1. monoclinic Re2BiO6 (space group C2/c): r2SCAN+rVV10 V/N 12 Å³ per atom
2. rhombohedral MnZnTe2 (space group R3m): HSE06+D3 V/N 29 Å³ per atom
3. triclinic AgC12As4N12F31 (space group P1): HSE06+D3 V/N 15 Å³ per atom
4. orthorhombic WKO3 (space group Cmcm): r²SCAN V/N 14 Å³ per atom
5. monoclinic Mn23Ba11KBP24 (space group Cm): HSEsol V/N 21 Å³ per atom
6. trigonal Ga2BeN2 (space group P3m1): r²SCAN V/N 11 Å³ per atom
7. cubic Mn3Bi2YO11 (space group Pn-3): HSE06 V/N 11 Å³ per atom
8. monoclinic V2OF8 (space group Cc): r2SCAN+U+rVV10 V/N 12 Å³ per atom
9. monoclinic BeS (space group Pc): r²SCAN V/N 15 Å³ per atom
10. monoclinic Al10BeZn5MgGeO24 (space group Cm): r²SCAN V/N 9 Å³ per atom
11. orthorhombic BiMg2KTe (space group Pnma): HSE06+D3 V/N 29 Å³ per atom
12. trigonal Hf7AgB12Bi (space group P3m1): r²SCAN V/N 12 Å³ per atom
13. diopside (MgCaSi2O6) (space group C2/c): r2SCAN+rVV10 V/N 11 Å³ per atom; vs observed: volume = 10.98 Å³/atom (diffraction)
14. orthorhombic HfGdKO4 (space group Pbcm): r²SCAN V/N 15 Å³ per atom
15. cubic TiP2O7 (space group Pa-3): r2SCAN+U V/N 14 Å³ per atom
16. orthorhombic Rh4Ru6La10NaSi8O (space group Amm2): r²SCAN V/N 22 Å³ per atom
17. hexagonal Ru2Fe3Mn3Zr2Sc2 (space group P-6m2): r²SCAN V/N 16 Å³ per atom
18. cubic ZrNi2Sb (space group Fm-3m): r²SCAN V/N 15 Å³ per atom
19. triclinic Cu10MnPdP4O16 (space group P1): r²SCAN V/N 12 Å³ per atom
20. Co2P (space group Pnma): r²SCAN V/N 11 Å³ per atom; vs observed: volume = 10.92 Å³/atom (diffraction)
21. In2SeS2 (space group Cc): r2SCAN+rVV10 V/N 26 Å³ per atom
22. tetragonal GaZnHg2AuNi2 (space group I4mm): r²SCAN V/N 16 Å³ per atom
23. trigonal RuSi15C16 (space group P3m1): r2SCANh V/N 10 Å³ per atom
24. hexagonal Mo3TaN6 (space group P63/mcm): r²SCAN V/N 10 Å³ per atom
25. trigonal TiSc2N3 (space group P-3m1): r²SCAN V/N 11 Å³ per atom
26. triclinic Mo3FeS4 (space group P-1): r²SCAN V/N 17 Å³ per atom; vs observed: volume = 16.79 Å³/atom (diffraction)
27. hexagonal Mg19Ba5Ge12 (space group P-62m): r²SCAN V/N 24 Å³ per atom
28. rhombohedral In7Bi2Se12 (space group R-3m), non-spin-polarized: r2SCAN+rVV10 V/N 29 Å³ per atom
29. rhombohedral CoGa3B4O12 (space group R32): r²SCAN V/N 8 Å³ per atom
30. rhombohedral ZrPbCa2O6 (space group R-3): r²SCAN V/N 14 Å³ per atom
31. monoclinic Al2In2PtPd7 (space group Pm): r2SCAN+rVV10 V/N 15 Å³ per atom
32. monoclinic GaNi4Ge3 (space group Pm): PBEsol V/N 13 Å³ per atom